[PBEsol] silver plumbite (Ag2PbO2) (space group C2/c, No. 15), biaxially strained by -1.2% in the (010) plane: calculated direct gap E_g,dir = 1.370 eV
[HSE06] CsIO6Pb (space group P312, No. 149): frequency of the lowest Γ-point optical mode (negative values denote imaginary frequencies) = 49.73 cm⁻¹
[r2SCAN+rVV10] In3ScSe6 (space group R3m, No. 160): calculated band gap E_g = 0.59 eV
[r2SCAN] Br3I2In5 (space group C2/m, No. 12): direction-averaged hole mass m_h (harmonic mean) = 0.337 m_e, Γ-point frequency of the computational cell's topmost phonon branch = 92.72 cm⁻¹
[HSE06] Al7GaN8 (space group Cmmm, No. 65), biaxially strained by -2% in the (001) plane: calculated direct gap E_g,dir = 5.243 eV
[r2SCAN] CoGeMn2 (space group F-43m, No. 216), +1.5% [001] uniaxial strain, lateral dimensions fixed: DOS near E_F (about ±0.2 eV) = 0.358 states/eV per atom, average electron speed at the Fermi level = 4.951 10⁵ m/s, spin polarisation near the Fermi level = 4.25 %, largest atomic spin magnetic moment = 3.874 μB, strain-induced change in total energy = 0.968 meV per atom, uniaxial stress (tension positive) = 1.967 GPa
[HSE06] CaLaZn (space group Cm): atomic volume = 31.5 Å³/atom
[HISS] Cd3Hg2Te7Zn2 (space group R3m, No. 160): calculated direct gap E_g,dir = 1.181 eV
[LDA] CdPt2Zn (space group Pmmm, No. 47): atomic volume = 15.1 Å³/atom [observed: CdPt2Zn (P4/mmm): volume = 15.22 Å³/atom (diffraction)]
[PBEsol] Mg2O4Zr (space group Pbam, No. 55): ΔH_f = -2.98 eV per atom
[LDA] AgCuSn4 (space group P4/mmm, No. 123): DOS near E_F (about ±0.2 eV) = 0.446 states/eV per atom
[HSE06] Al4AsPSb2 (space group P-4m2, No. 115): atomic volume = 25.3 Å³/atom
[PBEsol] As2Nb3SiZr3 (space group P-62m, No. 189): DOS near E_F (about ±0.2 eV) = 1.189 states/eV per atom
[LDA] magnesium iron hydride (Mg2FeH6) (space group Fm-3m, No. 225): atomic volume = 6.9 Å³/atom [observed: volume = 7.38 Å³/atom (diffraction)]
[PBEsol] Ga4La2Lu3Zr (space group C222, No. 21): ΔH_f = -0.43 eV per atom
[HSE06] L21 AlNbRu2, +1.6% uniaxial deformation along [001]: atomic volume = 14.5 Å³/atom [observed: unstrained AlNbRu2 (Fm-3m): volume = 14.43 Å³/atom (diffraction)]
[OFR2] BaGa3Mg (space group I-4m2, No. 119): ΔH_f = -0.44 eV per atom
[PBEsol] Br2HTl (space group I4/mcm, No. 140): calculated band gap E_g = 2.06 eV
[r2SCAN+SOC] MoPt2W (space group I4/mmm, No. 139) (remark: doubtful: it includes the strain energy of another functional's geometry): energy relative to the Pmm2 phase = 68.06 meV per atom
[r2SCAN] BiIn2P (space group I-42d, No. 122): ΔH_f = -0.19 eV per atom
[HSE06] Ag2AuSc (space group P4mm, No. 99): DOS near E_F (about ±0.2 eV) = 0.345 states/eV per atom, average electron speed at the Fermi level = 7.109 10⁵ m/s
[HSE06] Al4InN2P3 (space group R3m, No. 160): ΔH_f = -0.56 eV per atom
[r2SCAN+D3(BJ)] Ga4SSe2Te (space group Pm, No. 6): direction-averaged hole mass m_h (harmonic mean) = 0.356 m_e
[HISS] MgPb3Se6Sn2 (space group P3m1, No. 156), applied [11-20]–[1-100] shear of +1.8%: calculated direct gap E_g,dir = 0.480 eV, strain-induced change in total energy = 0.730 meV per atom, shearing stress (τ) = 0.492 GPa